{"formula": "InGa2Al3As6", "sg": "P1", "xc": "PBEsol", "a [angstrom]": 4.060, "cell parameter along the b axis [angstrom]": 7.031, "unit cell dimension c [angstrom]": 10.74, "density [g/cm³]": 4.589, "nearest-neighbor distance averaged over all atoms [angstrom]": 2.464, "As–neighbour distance averaged over the 4 closest atoms [angstrom]": 2.487}
{"formula": "WMoSi₂", "sg": "P3̄m1", "xc": "PBEsol", "a [angstrom]": 3.097, "unit cell dimension c [angstrom]": 7.034, "density [g/cm³]": 9.549, "nearest-neighbor distance averaged over all atoms [angstrom]": 2.503, "shortest interatomic distance d_min [angstrom]": 2.499}
{"formula": "GeSb₂Se₂Te₂", "sg": "Cm", "xc": "rVV10", "a [angstrom]": 7.324, "cell parameter along the b axis [angstrom]": 4.228, "unit cell dimension c [angstrom]": 13.74, "density [g/cm³]": 5.783, "nearest-neighbor distance averaged over all atoms [angstrom]": 2.912, "Ge–neighbour distance averaged over the 3 closest atoms [angstrom]": 2.850}
{"formula": "osmium diselenide", "sg": "Pnnm", "xc": "PBEsol", "a [angstrom]": 4.843, "cell parameter along the b axis [angstrom]": 5.956, "unit cell dimension c [angstrom]": 3.800, "density [g/cm³]": 10.55, "nearest-neighbor distance averaged over all atoms [angstrom]": 2.449, "shortest interatomic distance d_min [angstrom]": 2.449}
{"formula": "O2-type lithium cobalt dioxide", "xc": "PBEsol", "a [angstrom]": 2.801, "unit cell dimension c [angstrom]": 9.394, "density [g/cm³]": 5.092, "nearest-neighbor distance averaged over all atoms [angstrom]": 1.943, "shortest interatomic distance d_min [angstrom]": 1.907, "observed": "a = 2.806, c = 9.52 Å (O2); LiCoO2 (layered rhombohedral, R-3m): density = 5.05 g/cm³"}
{"formula": "MgCd₅Se₅Te", "sg": "Cm", "case": "Cd-site Zn (site 2 of 5), on 1 of 15 sublattice sites", "xc": "PBEsol", "a [angstrom]": 14.31, "cell parameter along the b axis [angstrom]": 4.328, "unit cell dimension c [angstrom]": 12.16, "mean distance between the dopant and its 4 nearest neighbours [angstrom]": 2.478, "ΔV/V (per-atom volumes) [%]": -1.254}
{"formula": "galena (lead monosulfide)", "sg": "Fm3̄m", "xc": "PBE", "a [angstrom]": 6.000, "observed": "a = 5.936 Å (cubic, 299 K)"}
{"formula": "Hf₂TiVO₈", "sg": "Cm", "case": "O-site N (next to 1 Hf, 1 Ti and 1 V), N doping level: 6.25%", "xc": "PBEsol", "a [angstrom]": 12.63, "cell parameter along the b axis [angstrom]": 3.875, "unit cell dimension c [angstrom]": 6.613, "mean distance between the dopant and its 3 nearest neighbours [angstrom]": 1.937, "ΔV/V (per-atom volumes) [%]": 0.311}
{"formula": "HfTiSi₄", "sg": "C2/m", "xc": "PBE", "a [angstrom]": 14.10, "cell parameter along the b axis [angstrom]": 3.621, "unit cell dimension c [angstrom]": 7.244, "∠(a, c) of the conventional cell [degrees]": 90.08}
{"formula": "Fe₃Pt₄Ni₅", "sg": "Pmmm", "case": "Pt-site Zn (site 1 of 2), Zn doping level: 12.5%", "xc": "r2SCAN", "a [angstrom]": 3.662, "cell parameter along the b axis [angstrom]": 3.692, "unit cell dimension c [angstrom]": 11.18, "mean distance between the dopant and its 12 nearest neighbours [angstrom]": 2.614, "ΔV/V (per-atom volumes) [%]": -0.845}
{"formula": "Nb₃Ga₂", "sg": "P4/mbm", "xc": "PBEsol", "a [angstrom]": 6.875, "unit cell dimension c [angstrom]": 3.477, "observed": "a = 6.922, c = 3.5 Å (diffraction)"}
{"formula": "Mg2In", "sg": "P-62m", "case": "Au substituting for Mg (12-fold site), 5.56% Au", "xc": "PBEsol", "a [angstrom]": 8.291, "unit cell dimension c [angstrom]": 3.324, "mean distance between the dopant and its 12 nearest neighbours [angstrom]": 3.090, "ΔV/V (per-atom volumes) [%]": -2.028}